Computed values

compound & symmetry & system & functional & remark & V/N [Å3/atom] & measured \\
\hline
cubic barium fluoride & Fm-3m, no. 225 & - & PET-OMat-S+D3(BJ) (machine-learned potential) & - & 20.3 & volume = 19.86 Å³/atom (diffraction) \\
SrGaSiH & P3m1 & -2% biaxial strain in the (0001) plane & PBE & - & 18.7 & unstrained SrGaSiH (P3m1): volume = 19.00 Å³/atom (diffraction) \\
half-Heusler VFeSb & - & - & PET-OMAD-S (machine-learned potential) & - & 15.6 & - \\
rock-salt cesium chloride & - & - & PBE & - & 44.4 & volume = 43.24 Å³/atom (diffraction) \\
cubic cadmium sulfide & F-43m, no. 216 & biaxially strained by +1.2% in the (001) plane & Stillinger-Weber (force field) & - & 25.2 & unstrained CdS (F-43m): volume = 24.81 Å³/atom (diffraction) \\
α-titanium & - & biaxially strained by +0.8% in the (0001) plane & GFN1-xTB (tight binding) & - & 18.4 & unstrained Ti (P63/mmc): volume = 17.66 Å³/atom (diffraction) \\
hexagonal niobium diboride & - & - & PBE & - & 9.3 & - \\
titanium aluminide & P-6m2, no. 187 & (1+1) SL & r2SCAN & doubtful & 16.6 & - \\
MgZnO2 & R-3m & +1.6% uniaxial strain along [1-100] & PET-OMAD-S (machine-learned potential) & - & 9.6 & - \\
platinum & Fm-3m, no. 225 & - & PBEsol & - & 15.0 & volume = 15.09 Å³/atom (diffraction) \\
nickel monoboride & Cmcm, no. 63 & biaxially strained by -2.4% in the (100) plane & PET-OMAD-S (machine-learned potential) & - & 7.7 & unstrained NiB (Cmcm): volume = 8.02 Å³/atom (diffraction) \\
antifluorite beryllium carbide & - & - & PBE & - & 6.8 & volume = 6.77 Å³/atom (diffraction) \\
matlockite-type PbFBr & - & - & PBE & doubtful: it relaxed to a cell whose proportions differ from the given one's by over 8% & 24.5 & volume = 22.10 Å³/atom (diffraction) \\
3R-copper indium oxide & - & - & PBEsol & - & 13.6 & volume = 13.60 Å³/atom (diffraction) \\
half-Heusler lithium zinc arsenide & F-43m, no. 216 & - & PBEsol & - & 17.0 & - \\
rock-salt cesium fluoride & - & - & r2SCAN & - & 27.2 & volume = 27.11 Å³/atom (diffraction) \\
WMoCSi & P3m1, no. 156 & - & r2SCAN & - & 12.5 & - \\
CuAu-ordered Ga2PAs & P-4m2 & -1% biaxial strain in the (001) plane & GFN1-xTB (tight binding) & - & 22.9 & - \\
ScInAl2N4 & R3m & - & RPBE & - & 10.6 & - \\
Hf2Ge & I4/mcm, no. 140 & biaxially strained by -1.2% in the (001) plane & PBE & - & 19.3 & - \\
CaMg2Bi2 & P-3m1 & - & PBE & - & 30.6 & volume = 29.76 Å³/atom (diffraction) \\
Sc2BC2 & I4/mmm & - & r2SCAN+rVV10 & - & 11.8 & - \\
HfTi2NbN4 & P-6m2, no. 187 & - & vdW-DF-cx & - & 10.2 & - \\
CaRh2P2 & I4/mmm, no. 139 & - & PBEsol & - & 15.3 & - \\
ordered Mg0.5Zn0.5Te & P-4m2, no. 115 & - & PBE+D3 & - & 31.3 & - \\
MoCu & P4/mmm & - & r2SCAN & - & 13.5 & - \\
Y2C & R-3m & at 4.5 GPa & PW91 & - & 21.5 & Y2C (R-3m) at ambient pressure: volume = 22.71 Å³/atom (diffraction) \\
brucite MgH2O2 & P-3m1, no. 164 & uniaxial strain ε = +1% along [11-20] & PBE+rVV10L & - & 8.1 & unstrained MgH2O2 (P-3m1): volume = 8.20 Å³/atom (diffraction) \\
GaBPSb & P3m1, no. 156 & - & PBE & - & 19.8 & - \\
NaCl-type magnesium selenide & - & - & LDA & - & 19.6 & - \\
TiP-type zirconium monoarsenide & - & biaxially strained by -1% in the (0001) plane & PET-MAD-S 1.6 (machine-learned potential) & - & 20.4 & unstrained ZrAs (P63/mmc): volume = 20.16 Å³/atom (diffraction) \\
SrGa4 & Fmmm, no. 69 & - & PBEsol & - & 20.6 & SrGa4 (I4/mmm): volume = 21.19 Å³/atom (diffraction) \\